DFT results

TiO<sub>2</sub>-II in No. 60, -1% biaxial strain in the (001) plane by DFT (PBEsol) → average volume per atom 10.0 Å3/atom; vs measured: unstrained TiO2 (P42/mnm): volume 10.40 Å³/atom (diffraction)
SnSi<sub>4</sub>Ge<sub>5</sub> in No. 82 by DFT (PBEsol) → bulk modulus B 75 GPa
ZrAsBr, two-dimensional structure by PET-MAD-S 1.6 (machine-learned potential) (remark: without LO-TO splitting) → highest phonon wavenumber at q = 0 (without LO–TO splitting) 260 1/cm
CdPbSeTe in No. 160, -1.6% uniaxial strain along [0001] by DFT (PBEsol) → softest optical mode frequency at q = 0 (negative if unstable) 62.03 1/cm
CsCl-type HgLu in No. 221 by r2SCAN meta-GGA → average volume per atom 23.8 Å3/atom; vs measured: volume 23.46 Å³/atom (diffraction)
Sr2IrNiO6 in I4/m, at 12 GPa by optB88-vdW → computed band gap 0.00 eV
CdNb in No. 51, +1% biaxial strain in the (001) plane by MS2 → N(E) within ~0.2 eV of E<sub>F</sub> 0.768 states/eV per atom, average v<sub>F</sub> 3.862 10⁵ m/s
Sn<sub>4</sub>ZrS<sub>10</sub> in No. 164, +0.8% biaxial strain in the (0001) plane by PBE+D3(BJ) → computed band gap 0.91 eV
BaHfZn2 in P4/mmm, +2% uniaxial strain along [110] by SevenNet-l3i5 (machine-learned potential) (remark: doubtful: it relaxed to a cell whose proportions differ from the given one's by over 8%) → elastic strain energy 2.487 meV atom⁻¹, longitudinal stress in uniaxial tension (+) or compression (−) 1.603 GPa
2H-WSe<sub>2</sub>, -1.2% biaxial strain in the (0001) plane by HSE06@PBE → computed direct gap E<sub>g</sub>,dir 2.358 eV; vs measured: unstrained WSe2 (P63/mmc): smallest direct gap 1.62 eV (300 K, piezoreflectance)
PtCo in No. 221 by r2SCAN meta-GGA → net spin moment 1.21 Bohr magnetons per atom; vs measured: PtCo (tetragonal, P4/mmm): saturation moment per atom 1.18 μB (low temperature)
Nb<sub>2</sub>Hf<sub>2</sub>ZrN<sub>5</sub> in No. 160, on the lattice of ZrTi2Nb2N5 by DFT-LDA (remark: doubtful) → N(E) within ~0.2 eV of E<sub>F</sub> 0.323 states/eV per atom